DFT (PBEsol) run on TiS2, sheet, on the lattice of TiSe2 (remark: without LO-TO splitting) finished: maximum zone-center phonon frequency (no LO-TO splitting) = 359 cm⁻¹
SevenNet-0 (machine-learned potential) run on K2Li2Ta3NbO12 (R3, No. 146) (remark: without LO-TO splitting) finished: maximum zone-center phonon frequency (no LO-TO splitting) = 911 cm⁻¹
MACE-MPA-0 (machine-learned potential) run on CdHgPCl (Pmm2, No. 25), +1.2% biaxial strain in the (010) plane (remark: without LO-TO splitting) finished: maximum zone-center phonon frequency (no LO-TO splitting) = 367 cm⁻¹
DFT (PBEsol) run on PtHg2 (P4/mmm, No. 123), -3% uniaxial strain along [110] (remark: without LO-TO splitting) finished: maximum zone-center phonon frequency (no LO-TO splitting) = 173 cm⁻¹
DFT (PBEsol) run on delafossite CuInO2 (R-3m), -1% biaxial strain in the (0001) plane (remark: without LO-TO splitting) finished: maximum zone-center phonon frequency (no LO-TO splitting) = 659 cm⁻¹ [observed: unstrained CuInO2 (3-layer polytype, R-3m): highest zone-centre phonon 678 cm⁻¹ (powder, Raman)]
DFT (PBEsol) run on GaInPSb (R3m, No. 160), +0.8% uniaxial strain along [0001] (remark: without LO-TO splitting) finished: maximum zone-center phonon frequency (no LO-TO splitting) = 326 cm⁻¹
GFN1-xTB (tight binding) run on InGaAlP3 (Imm2, No. 44) (remark: without LO-TO splitting) finished: maximum zone-center phonon frequency (no LO-TO splitting) = 380 cm⁻¹
DFT (PBEsol) run on KBe2BO3F2 (R32, No. 155), started as R32 (remark: without LO-TO splitting) finished: maximum zone-center phonon frequency (no LO-TO splitting) = 1298 cm⁻¹